First-principles data

Q: What does r2SCAN give for infinite-layer CuSrO2?
A: The resistivity ρ at 300 K is 10.8 μΩ cm.

Task: estimate the HSEsol result for Al6P3SbAs2 in Cm (on the lattice of Ga6P3SbAs2).
Answer: calculated minimum direct band gap 1.721 eV

Q: What does PBEsol give for monoclinic Sr2Ca2Cd2P2BiSb in Cm?
A: The transverse wave speed c_T in a polycrystalline solid is 2.185 km s⁻¹ and the Debye temperature derived from elastic moduli is 238.5 K.

Q: What does r2SCAN+D3(BJ) give for rhombohedral MoNb3S8 in R3m?
A: The atomic volume is 18.9 Å^3/atom.

Q: What does r2SCAN give for Mg3Zn2O5 in R-3m (at 4 GPa)?
A: The κ_l,avg (300 K) is 13.15 W/(m·K), the lattice thermal conductivity perpendicular to the c axis at 300 K is 15.34 W/(m·K), the phonon thermal conductivity along the c-axis at 300 K is 8.772 W/(m·K) and the mean κ_lat of the monoisotopic crystal at T = 300 K is 13.62 W/(m·K).

Experiment gives GaN (P63mc) a band gap of 3.34 eV.
Q: What does HSE06 give for orthorhombic GaN in Cmc2_1?
A: The calculated band gap E_g is 3.19 eV.

Q: What does PBEsol+SOC give for CaMgS2 in P4/mmm?
A: The softest optical mode frequency at q = 0 (negative if unstable) is 113.1 cm-1.

Task: estimate the vdW-DF2 result for trigonal Pt3Se4Te2 in P-3m1.
Answer: density of states N(E) averaged over approximately E_F ± 0.2 eV 0.301 states/eV per atom

Task: estimate the TM result for trigonal W2VTa3C3 in P3m1.
Answer: atomic volume 12.8 Å^3/atom

Task: estimate the r2SCAN+SOC result for orthorhombic NbTaSi in Fmmm.
Answer: atomic volume 16.1 Å^3/atom

Task: estimate the EAM (force field) result for L10 AuCu in P4/mmm (-2.4% uniaxial strain along [001]) (remark: without LO-TO splitting).
Answer: ω_max(Γ) 199 cm-1

Task: estimate the r2SCAN result for monoclinic Bi2Zn2Ca in C2/m.
Answer: atomic volume 27.4 Å^3/atom

Q: What does PBEsol give for cubic WMo3 in Fm-3m?
A: The softest optical mode frequency at q = 0 (negative if unstable) is 176.9 cm-1.

When FeCuO2 (R-3m) is measured, the saturation moment per atom is 1.25 μB (delafossite, rhombohedral, powder, in a saturating field, 8 K, pulsed-field magnetization).
Task: estimate the BEEF-vdW result for rhombohedral FeCuO2.
Answer: net magnetic moment μ 1.21 Bohr magnetons per atom

Q: What does r2SCAN+rVV10 give for monoclinic VGe2I6 in C2/m?
A: The ⟨d⟩ from the Ge site to its 6 NNs is 2.988 Å.

Q: What does N12 give for monoclinic PbNiZr2 in P2_1/m (using the Zr2NiGe cell parameters)?
A: The density of states N(E) averaged over approximately E_F ± 0.2 eV is 0.971 states/eV per atom.

Task: estimate the r2SCAN result for hexagonal Fe3SnGe2 in P6/mmm (remark: without LO-TO splitting).
Answer: ω_max(Γ) 300 cm-1

Task: estimate the MACE-MPA-0 (machine-learned potential) result for Zn3GaAlSe6 in R3m.
Answer: softest optical mode frequency at q = 0 (negative if unstable) 15.74 cm-1

Q: What does PET-MAD-S 1.6 (machine-learned potential) give for trigonal Zn5Be3S7Se in P3m1?
A: The second-order elastic constant C44 is 35.74 GPa, the Hill-averaged Poisson ratio is 0.281, the polycrystalline longitudinal sound velocity is 5.937 km s⁻¹, the transverse wave speed c_T in a polycrystalline solid is 3.278 km s⁻¹ and the Debye temperature derived from elastic moduli is 414.8 K.

Task: estimate the r2SCAN+D3(BJ) result for trigonal SnVS3Te in P3m1.
Answer: ΔE_f -0.57 eV atom⁻¹

Task: estimate the M06-SX result for tetragonal SnZn2Se4 in I-42m.
Answer: calculated band gap E_g 2.32 eV

Task: estimate the rMGGAC result for NaPbIrH6 in P3m1.
Answer: conduction-band effective mass 0.69 m₀

Task: estimate the rVV10 result for monoclinic Hf2GeS4Se2 in Cm (-1.5% strain along the [010] axis, no transverse cell relaxation) (remark: without LO-TO splitting).
Answer: ω_max(Γ) 345 cm-1

Q: What does LDA give for monoclinic ZnBa2O2Br2 in C2/m?
A: The atomic volume is 22.6 Å^3/atom.